DFT results

When the (102) surface of PbMo3Te3 (Imma) is calculated with r2SCAN+rVV10, the E_surf is 0.30 J/m^2.

We ran r2SCAN+U on CuGaO2 (I-4m2) and found that its calculated min. direct gap is 2.56 eV. In the lab, CuGaO2 (Pna21) shows an optical gap of 1.47 eV (at an unstated temperature, by diffuse reflectance, on a powder).

We ran TASK on YTiNbO6 (P21/c) and found that its calculated TASK lowest direct band gap minus fundamental band gap is 0.00 eV.

When Hf2TiO6 (Pca21) is calculated with r2SCANh (remark: without LO-TO splitting), the highest Γ-point phonon frequency is 857 cm^-1.

We ran HSE06, intrinsic part, bands filled at 300 K on CuTe5 (Cmcm) and found that its σSH (HSE06) is -107 ħ/e S/cm and its collinear spin Hall conductivity from HSE06 with spins parallel to the spin current is 574 ħ/e S/cm.

When LiBaYCd3Sb4 (P21/m) is calculated with HSE, the calculated min. direct gap is 0.52 eV.

We ran r²SCAN on MgTiTaN3 (C2/m) and found that its average volume per atom is 10.0 Å³ per atom.

When LiIrSe2 (P-3m1) is calculated with r2SCAN+rVV10, the incompressibility is 72 GPa.

When the (100) surface of NO2F (Aea2) is calculated with r2SCAN+rVV10 (remark: perhaps lowered by a distortion), the E_surf is 0.04 J/m^2.

We ran r²SCAN on tetragonal V2O(PO4) and found that its maximum local magnetic moment is 1.91 μ_B, its μ_0M_s is 0.65 T, its modulus of the electron spin polarization P(EF) is 100 % and its E(lowest non-FM order) − E(FM) is 8 meV per magnetic atom. Experiment gives V2O(PO4) (C2/c) an ordered moment of 1.4 μB (single crystal, for V, 4 K, single-crystal neutron diffraction). Experiment gives VP0.5O2.5 (alloy, C2/c) a saturation moment per atom of 0.0675 μB (2 K, magnetisation).

When Ba2ZnTeO6 (R-3m) is calculated with r2SCAN+rVV10, the average volume per atom is 13.9 Å³ per atom.

We ran TASK on Be5H2Se4 (I-4) and found that its calculated TASK lowest direct band gap minus fundamental band gap is 0.41 eV.